Mo2Al3 [I4/mmm] (at 3 GPa) was studied in DFT-r2SCAN, where its calculated Eg equals 0.00 eV.
Fe7InCN [F-43m] was studied in DFT-r2SCAN, where its calculated Eg equals 0.00 eV.
Hf3Co2Ni2Si5 [Pmm2] (at 12 GPa) was studied in vdW-DF3-opt1, where its calculated Eg equals 0.00 eV.
Chevrel-phase Mo3S4 (at 3 GPa) was studied in HSEsol, where its calculated Eg equals 0.00 eV. As measured, Mo3S4 (Mo6PbS8 type, R-3) at ambient pressure has a band gap of 0 eV (a metal, no gap).
Within DFT-HSE06, BePb4SSe4 [I4/m] is found to have a calculated Eg of 1.20 eV.
zincblende Si0.5Sn0.5 was studied in DFT-r2SCAN, where its calculated Eg equals 0.77 eV.
Au4Cu3In [I4/mmm] (+1.6% uniaxial strain along [100]) was studied in DFT-r2SCAN, where its calculated Eg equals 0.00 eV.
Si2H2Cl4 [P21/c] (at 4 GPa) was studied in MVS, where its calculated Eg equals 5.13 eV.
Within SG4, Ag2Cu2Al [Imm2] (-1% uniaxial strain along [100]) is found to have a calculated Eg of 0.00 eV.
Within DFT-PBEsol, Co3Pt2Ni3 [R-3m] is found to have a calculated Eg of 0.00 eV.
WPO4F [C2/c] (+2% biaxial strain in the (001) plane, other dimensions held) was studied in DFT-r2SCAN, where its calculated Eg equals 0.00 eV.
Sr2CaBr6 [C2/m] was studied in r2SCAN0, where its calculated Eg equals 6.49 eV.
FeNiCu2 [I-4m2] (on the lattice of FePtCu2) was studied in DFT-HSE06, where its calculated Eg equals 0.00 eV.
ordered Li0.5Na0.5AlSe2 [Fmm2] was studied in DFT-HSE06, where its calculated Eg equals 2.86 eV.
Within DFT-HSE06, ordered BaIn0.5Al0.5 [R3m] is found to have a calculated Eg of 0.00 eV.
Co4AgRu5 [P4/mmm] (+2% uniaxial strain along [100]) was studied in DFT-HSE06, where its calculated Eg equals 0.00 eV.
Within DFT-HSE06, ordered Mg0.375Hg0.625S0.875Se0.125 [P3m1] is found to have a calculated Eg of 0.57 eV.
BiAlBr6 [R-3] was studied in DD-r2SCANH, where its calculated Eg equals 3.72 eV.
zinc selenide [I4/mmm] was studied in DFT (LDA), where its calculated Eg equals 0.00 eV. In the lab, ZnSe (zincblende, F-43m) shows a band gap of 2.82 eV (0 K).
Within vdW-DF-cx, Ni3Au3Sn2 [Pm] (+1.6% biaxial strain in the (001) plane) is found to have a calculated Eg of 0.00 eV.
Within GW (G₀W₀@PBE), ZrTeFI [R3m] (R3m order with 40% unlike pairs) is found to have a calculated Eg of 1.39 eV.
Cr3NbV2N6 [P3m1] was studied in PBEsol+DMFT, where its calculated Eg equals 0.00 eV.
TaWN2 [P-6m2] was studied in DFT-PBEsol, where its calculated Eg equals 0.00 eV.
simple hexagonal germanium was studied in DFT-r2SCAN, where its calculated Eg equals 0.00 eV.
Within M11-L, ordered CsO4I0.5Br0.5 [I-4m2] is found to have a calculated Eg of 3.77 eV.
K2Cd2STeSe [Cm] (-0.75% biaxial strain in the (001) plane) was studied in DFT-HSE06, where its calculated Eg equals 2.18 eV.
Within DFT-r2SCAN, HfZr2TiO8 [I4/mmm] is found to have a calculated Eg of 2.06 eV.
D1a MoNi4 was studied in rMS-RPBEl, where its calculated Eg equals 0.00 eV. When it is measured, the band gap is 0 eV (metallic, no gap).
gamma''-NbNi3 [I4/mmm] (+0.75% biaxial strain in the (001) plane) was studied in AM05, where its calculated Eg equals 0.00 eV.
Within rev-vdW-DF2, wolframite-type GaTaO4 [P2/c] is found to have a calculated Eg of 3.56 eV. In the lab, GaTaO4 (P2/c) shows a band gap of 4.61 eV (powder, diffuse reflectance).
Within HSE06+D3, H8TiN2F6 [P-3m1] is found to have a calculated Eg of 7.19 eV.
Within DFT (LDA), Sr2CaSn3O9 [Pm] (on the lattice of Sr2CaTi3O9) is found to have a calculated Eg of 3.00 eV.